Calculated properties

Q: What does PBEsol give for the (10-10) surface plane of Mg3Ir2PdIn3 intermetallic in P-62m (t_film = 6.6 Å)?
A: The specific surface energy is 1.41 J/m^2.

Task: estimate the r2SCAN result for Ga substituting for Sn in SnGe11 in C222 (1 in 4).
Answer: unit-cell edge length a 5.730 Å, lattice constant b 17.19 Å, c 5.739 Å, average of the 4 shortest interatomic distances from the doping site 2.436 Å and volumetric strain based on volume per atom -1.040 %

Task: estimate the r²SCAN+D3(BJ) result for Mg substituting for Na (site 1 of 2) in Na2Te2O7 in Imma (1 in 8).
Answer: substitution energy -1.34 eV

Q: What does r2SCAN give for the (100) surface plane of ruthenium nickel silicide (Ru4NiSi5) in C2/m (t_film = 11.7 Å)?
A: The DOS within ~0.2 eV of E_F is 0.337 states/eV per atom.

Q: What does r2SCAN give for a B-for-C substitution (B_C) (site 1 of 6) in tantalum molybdenum chromium carbide (Ta2Mo3CrC6) in P3m1 (1 of 24 replaced)?
A: The substitution energy is 1.14 eV.

Task: estimate the PBEsol result for the (010) surface plane of Ca3Ni2Ga3 intermetallic in C2/m (t_film = 8.2 Å).
Answer: specific surface energy 1.19 J/m^2

Task: estimate the SCAN+rVV10 result for a neutral Ti vacancy in TiCrAl6 in P4/mmm (32-atom cell, from the pure elements) (remark: doubtful: it includes the strain energy of another functional's geometry).
Answer: defect formation enthalpy ΔH_f 2.67 eV

Task: estimate the r2SCAN result for the (11-20) surface plane of magnesium yttrium copper germanide (Mg2YCu2Ge2) in R-3m (t_film = 10.5 Å).
Answer: DOS within ~0.2 eV of E_F 0.271 states/eV per atom

Q: What does r2SCAN give for lanthanum silver silicide (La2AgSi) in P21/m?
A: The V/N is 27.8 Å^3/atom.

Q: What does r2SCAN give for monoclinic ZnWO4?
A: The unit-cell edge length a is 4.682 Å, the lattice constant b is 5.730 Å and the c is 4.935 Å.
Measurements on ZnWO4 (P2/c) find a = 4.699, b = 5.729, c = 4.937 Å (single crystal, 293 K, single-crystal X-ray diffraction, on the paper's own axes).

Q: What does PBEsol give for the (100) surface of MgAgCu2 in I-4m2 (3.8 Å film)?
A: The specific surface energy is 1.20 J/m^2.

Q: What does SevenNet-0 (machine-learned potential) give for a Li-for-Ni substitution (Li_Ni) in nickel silicide (Ni3Si) in Pm-3m (1 of 24 replaced)?
A: The substitution energy is 0.00 eV.

Task: estimate the HSEsol result for Zr5C3N2 in C2/m.
Answer: DOS within ~0.4 eV of E_F 0.192 states/eV per atom

Task: estimate the WC result for PtAu intermetallic in P4/mmm (remark: doubtful: the cell and its end members may not have kept one structure).
Answer: ΔE_mix vs. Fm-3m Pt and Fm-3m Au 92.20 meV atom⁻¹

Q: What does rVV10 give for a free-standing 2D crystal of TiP2S6 in R3 (number of layers: 2)?
A: The hole effective mass (harmonic mean over directions) is 1.727 m_e.

Task: estimate the r2SCAN result for a neutral vacancy on the Pb sublattice (V_Pb) (site 2 of 4) in Pb4Cd2Se3Te3 in Cm (36-atom supercell, elemental reference states).
Answer: defect formation enthalpy ΔH_f 1.68 eV

Q: What does HSE06 give for a Sn-for-Cd substitution (Sn_Cd) in Cu2CdGeTe4 in I-42m (1 of 5 replaced)?
A: The unit-cell edge length a is 6.256 Å, the c is 11.97 Å, the average of the 4 shortest interatomic distances from the doping site is 3.048 Å and the volumetric strain based on volume per atom is 1.326 %.

Task: estimate the TM result for the (010) Pt2GeSi2 surface in P21/m (t_film = 5.4 Å).
Answer: DOS within ~0.2 eV of E_F 0.384 states/eV per atom

Task: estimate the r2SCAN result for a Zr-for-Nb substitution (Zr_Nb) in Nb4Mo5 intermetallic in I4/mmm (1 of 12 replaced).
Answer: substitution energy 0.46 eV

Task: estimate the PBEsol result for Pb8S4Se3Te in P-1.
Answer: calculated width of the largest electronic gap close to E_F 0.236 eV and calculated electronic gap between occupied and empty levels 0.236 eV

Q: What does PBEsol give for HgGeSb2 in I-42d?
A: The elastic stiffness coefficient c33 is 64.33 GPa, the elastic stiffness coefficient c44 is 26.85 GPa and the Poisson's ratio ν_H in the Hill approximation is 0.314.

Task: estimate the PET-OMat-S (machine-learned potential) result for the (10-10) surface plane of scandium copper zinc silicide (Sc3CuZn3Si2) in P-62m (t_film = 11.1 Å).
Answer: specific surface energy 1.53 J/m^2

Task: estimate the PBEsol result for the (11-20) surface of SrCuP in P-6m2 (10.1 Å film).
Answer: specific surface energy 1.05 J/m^2

Q: What does MS1 give for the (110) rock-salt SnSe surface (t_film = 14.7 Å)?
A: The specific surface energy is 0.34 J/m^2.

Task: estimate the PBEsol+SOC result for the (100) surface of Co3Ni in Pmmn (4.0 Å film).
Answer: work function Φ 5.12 eV

Q: What does HSE06 give for an As-for-S substitution (As_S) (next to 4 Mg) in Mg3Cd3S2Se4 in P3m1 (1 of 8 replaced) (remark: doubtful)?
A: The calculated width of the largest electronic gap close to E_F is 0.970 eV.

Task: estimate the PBEsol result for a neutral vacancy on the Bi sublattice (V_Bi) in CsNa2Bi intermetallic in Pmmn (32-atom supercell, elemental reference states).
Answer: defect formation enthalpy ΔH_f 2.34 eV

Task: estimate the N12 result for a Sb-for-vanadium substitution (Sb_V) in vanadium molybdenum oxide (VMoO5) in P4/n (1 of 4 replaced).
Answer: M_tot per cell 1.998 Bohr magnetons and maximum local spin moment 0.713 Bohr magnetons

Q: What does r²SCAN+rVV10 give for the (100) surface plane of tungsten molybdenum carbide (WMoC2) in Imm2 (t_film = 7.2 Å) (remark: doubtful)?
A: The DOS within ~0.2 eV of E_F is 0.361 states/eV per atom.

Q: What does PBEsol give for Zn2Ge3O8 in C2/m?
A: The CBM effective mass is 0.26 m_e.

Q: What does PBEsol+D3(BJ) give for the (110) Zn2OSe surface in I-42d (t_film = 5.4 Å)?
A: The ionization potential (IP) is 5.71 eV.

Task: estimate the PBEsol result for Sr3Cu4Al2 intermetallic in C2/m.
Answer: ΔH_f -0.17 eV/atom